formula; space group; case; functional; remark; net magnetic moment [μB per atom]; experimental value
Co4Al3Si; P4/mmm; at 5 GPa; LDA; -; 0.0; -
cubic PuCo2; Fd-3m; -; PBEsol; doubtful; 1.1; -
monoclinic FeNb2S6; Cm; Cm order with 56% unlike pairs; HISS; -; 0.1; -
tetragonal AgNi2VS4; P-42m; +1% biaxial strain in the (001) plane; PBEsol; -; 0.2; -
orthorhombic TiAlO3; Pnma; +1.5% uniaxial strain along [010]; r2SCAN; -; 0.2; -
Mn2CoGe; F-43m; -; rev-vdW-DF2+SOC; doubtful; 0.8; saturation moment per atom 0.7475 μB (polycrystal, 5 K, SQUID)
orthorhombic Fe6In2SnPb3; Imm2; at 9 GPa; HSE12; not the ground state; 1.3; -
Mg2Fe3In; R-3m; -; BLYP; -; 1.1; -
tetragonal CaCrRh2; P4/mmm; at 9 GPa; HSE06; -; 0.7; -
orthorhombic ZrMnIr; Imma; -; MVS; -; 0.0; -
monoclinic VSnS2Se2; C2/m; -; SCAN+rVV10; -; 0.2; -
monoclinic FePd2Ni; P2/m; at 12 GPa; revTPSS; -; 1.1; -
rhombohedral BaOsF6; R-3; -; HSE06; -; 0.2; -
triclinic VS3; P-1; +4.5% shear strain between [100] and [010]; rVV10; -; 0.0; -
monoclinic chromous chloride; P21; -; HISS; -; 0.0; -
hexagonal CoCd; P6/mmm; spins parallel; PBEsol+SOC; -; 0.6; -
rhombohedral OsNiF6; R-3; -; HSE06; -; 0.5; -
MnFePtPd; Imm2; -; LDA; -; 0.0; -
CoRhNi10; I4/mmm; -; r2SCAN; -; 0.9; -
tetragonal BaLuCuFeO5; P4mm; -; PBEsol+SOC; not the ground state; 0.5; -
tetragonal Sr2CrTaO6; I4/m; -; HSE06; not the ground state; 0.3; -
CuGeF4; C2/c; on the lattice of MnGeF4; PBEsol; -; 0.2; -
tetragonal BaCo2Sn2; I4/mmm; -; r2SCAN; -; 0.3; -
trigonal Co3CuAl4; P3m1; -; HSE12; -; 0.7; -